Computed values

Q: What does DFT (r2SCAN) give for Ta2Co2AlAs (I-42d)?
A: The energy of formation is -0.46 eV/atom.

Task: estimate the SOGGA result for AlFeV$_7$Ta$_3$ (No. 156).
Answer: volume 14.1 Å³/atom

Q: What does DFT (PBEsol) give for NiWP (No. 189) (-3.6% axial strain in the [0001] direction)?
A: The density of states within about 0.2 eV of the Fermi level is 0.682 states/eV per atom, the energy relative to the unstrained cell is 9.903 meV/atom and the uniaxial stress, positive in tension is -6.331 GPa.

Q: What does AM05 give for SnZn$_2$Co$_3$ (No. 164)?
A: The density of states within about 0.2 eV of the Fermi level is 0.480 states/eV per atom.

Task: estimate the rev-vdW-DF2 result for MnTi3O8 (R-3m).
Answer: net moment 0.25 μB/atom

Task: estimate the GFN1-xTB (tight binding) result for Ti$_2$S (No. 194).
Answer: elastic constant C33 219.6 GPa, elastic constant C44 80.50 GPa, Poisson's ratio (Hill average) 0.284, longitudinal speed of sound in a polycrystal 5.782 km/s, transverse speed of sound in a polycrystal 3.176 km/s and elastic Debye temperature 412.0 K

Q: What does DFT (LDA) give for a free-standing 2D crystal of ordered MoSSe$_{0.5}$Te$_{0.5}$ (remark: doubtful)?
A: The ionization energy is 5.74 eV.

Q: What does PET-MAD-S 1.6 (machine-learned potential) give for CdKCO$_3$F (No. 187) (pressure: 3 GPa)?
A: The volume is 13.4 Å³/atom.
As measured, CdKCO3F (P-6m2) at ambient pressure has a volume of 14.44 Å³/atom (293 K, diffraction).

Task: estimate the DFT (r2SCAN) result for GaNaS$_2$ (No. 122).
Answer: mean electron mass 0.31 m_e

Q: What does hybrid DFT (HSE06) give for WVSi$_2$C$_4$ (No. 156) (using the NbWSi$_2$C$_4$ cell parameters)?
A: The computed band gap is 0.00 eV.

Task: estimate the MACE-MPA-0 (machine-learned potential) result for Ni$_5$Co$_4$FeMn$_2$ (No. 25).
Answer: lowest optical phonon at the zone centre (negative if imaginary) 108.3 cm⁻¹

Q: What does DFT (PBEsol) give for ordered Hf$_{0.75}$Zr$_{0.25}$O$_2$ (No. 166) (pressure: 5 GPa)?
A: The hole mass (harmonic mean over directions) is 0.705 m_e.

Task: estimate the EAM (force field) result for Au$_4$W (No. 87) (uniaxially strained by +2% along [100], zero transverse strain).
Answer: energy relative to the unstrained cell 3.878 meV/atom and uniaxial stress, positive in tension 3.488 GPa

Q: What does rev-vdW-DF2 give for C$_8$H$_6$N$_2$O$_2$Se$_4$ (No. 2) (under biaxial strain of +1.6% in the (100) plane, other dimensions fixed) (remark: doubtful)?
A: The mean electron mass is 0.72 m_e.

Q: What does HSE06+D3(BJ) give for CH$_6$F$_6$N$_3$As (No. 166) (pressure: 4.5 GPa) (remark: without LO-TO splitting)?
A: The top optical phonon is 3760 cm-1.

Q: What does r²SCAN+D3(BJ) give for SnAl$_2$MgO$_6$ (No. 164) (pressure: 6 GPa)?
A: The volume is 10.4 Å³/atom.